Calculated properties

[r²SCAN+D3(BJ)] naphthalene (C₁₀H₈), pressurized to 1.5 GPa: cell parameter a = 7.462 Å, b-axis lattice constant = 5.716 Å, cell parameter along the c axis = 7.642 Å, density ρ = 1.419 g/cc, average nearest-neighbor distance ⟨d_NN⟩ = 1.118 Å, smallest first-neighbour distance of hydrogen = 1.081 Å; vs experiment: C10H8 (P21/c): a = 8.147, b = 6.003, c = 8.293 Å (single crystal, 295 K, synchrotron single-crystal X-ray diffraction, on the paper's own axes)
[r²SCAN0] Cu₂ZnGeS₄ (CZGeS) (Ama2): computed smallest valence-to-conduction band gap at the same k-point = 2.443 eV; vs experiment: Cu2ZnGeS4 (Pmn21): smallest direct gap 2.38 eV (300 K, electrolyte electroreflectance)
[HSE06+D3(BJ)] CAl₄F₆O (R3m): computed band gap = 3.6 eV
[GGA-PBEsol] SnAl₅Pd₃Ru₃ (Cmm2), under biaxial strain of -0.5% in the (001) plane: computed band gap = 0.0 eV